First-principles data

formula  symmetry  case  theory  remark  result
LaNi2Rh3  P6/mmm  (10-10) surface, no spin  r2SCAN  -  surface energy 2.0 J/m²
Rb$_4$CaF$_6$  R$\bar{3}$c, No. 167  -  HSE06  -  calculated band gap 8.1 eV
WB4  R-3m  -  r2SCAN+rVV10  -  formation energy -0.2 eV per atom
Ga$_{32}$As$_{31}$  P$\bar{4}$3m, No. 215  -  r2SCAN+rVV10  -  volume 23 Å³ per atom
LiCa$_2$ICl$_3$F  P$\bar{1}$, No. 2  -  HSE06  -  calculated least direct gap 6.09 eV
Rb$_{15}$Ag$_8$Tb$_8$CuCl$_{48}$  Fmm2, No. 42  -  r2SCAN+rVV10  -  density 3.65 g/cm³; energy above competing phases 45 meV/atom
HgAl$_8$B$_{14}$  P$\bar{6}$m2, No. 187  -  r2SCAN  -  bulk modulus 154 GPa
RbCu$_9$HgMnSb$_4$S$_{13}$  C2, No. 5  -  HSE06  -  calculated band gap 1.9 eV
HfTi4N4  C2/c  -  r2SCAN  -  shear modulus 145 GPa; Young's modulus 360 GPa
BaCaGa₂GeO₈Zn  Pc, no. 7  -  a hybrid's calculation of manganese's light (HSE06 ΔSCF on r2SCAN+U's structure, scaled to measurement)  -  energy of Mn²⁺'s emission 2.22 eV
(2 0 1) LiGdSi$_2$N$_4$ surface  Pca2$_1$, No. 29  -  r2SCAN  may be polar  surface energy 1.8 J/m²
PrIrGe  P4/nmm  -  r2SCAN  4f levels left out  calculated band gap 0.0 eV